crystal  symmetry  case  functional  remark  result  observed
Ca3Mg4  P63/m  (0001) surface, 5.4 Å film  rMS-RPBEl  -  work function Φ 2.96 eV  -
KGeO$_{6}$I  P312  (11-20)-oriented surface, 7.6 Å thick  r²SCAN  -  surface energy γ 1.00 J m-2  -
LaNiP (lanthanum nickel phosphide)  P6$_{3}$/mmc  Se$_{\mathrm{P}}$, 1-in-12 replacement  r2SCAN+rVV10  -  substitution energy -0.16 eV  -
Zn$_{2}$Mo$_{3}$O$_{8}$ (zinc molybdenum oxide)  P6$_{3}$mc  Si$_{\mathrm{O}}$ (next to 2 Mo and 1 Zn), 1-in-16 replacement  r²SCAN  doubtful: the reference from which the result counts may be unsound  change in average atomic volume -0.634 %  -
C49 TiSi2  Cmcm  (110) surface, 6.8 Å film  HSE06  -  work function Φ 3.27 eV  TiSi2 (Fddd): work function = 3.95 eV
BaYAgTe$_{3}$ (barium yttrium silver telluride)  Cmcm  -  r²SCAN  -  a-axis lattice constant 4.530 Å; lattice constant b 15.11 Å; c-axis lattice parameter 11.50 Å; ρ$_{calc}$ 6.052 g/cm3; mean nearest-neighbour distance 2.965 Å; mean Ag–neighbor distance (4 nearest neighbors) 2.802 Å  a = 4.477, b = 14.856, c = 11.336 Å (diffraction, on the paper's own axes)
WPd$_{3}$Cu$_{2}$ intermetallic  P4/mmm  Ag$_{\mathrm{Cu}}$, 1-in-8 replacement  LDA  doubtful: it includes the strain energy of another functional's geometry  substitution energy 0.42 eV  -
TaNbW$_{2}$Co$_{12}$ intermetallic  Fmm2  -  HSE06  -  DOS near E$_{F}$ (about ±0.4 eV) 0.445 states/eV per atom; DOS spin polarization near E$_{F}$ -16.93 %; largest single-site spin moment (m$_{max}$) 1.599 μB  -
Ir$_{4}$CoAl$_{5}$ intermetallic  P4/mmm  Fe$_{\mathrm{Co}}$, 1-in-4 replacement  MACE-MPA-0 (machine-learned potential)  -  substitution energy 0.26 eV  -
ordered MoSe$_{0.5}$S$_{1.5}$  Pm  2D sheet, 3 layers thick  MACE-MPA-0+D3(BJ) (machine-learned potential)  -  cleavage energy E$_{cl}$ 0.59 J m-2  -
ordered HfS$_{0.2}$Se$_{1.8}$  Cm  2D sheet, 2 layers thick  r2SCAN+D3(BJ)  -  conduction band minimum below the vacuum level 4.99 eV  -
HfZrSSe$_{3}$  Cm  2D sheet, 2 layers thick  rev-vdW-DF2  -  IP 5.84 eV  -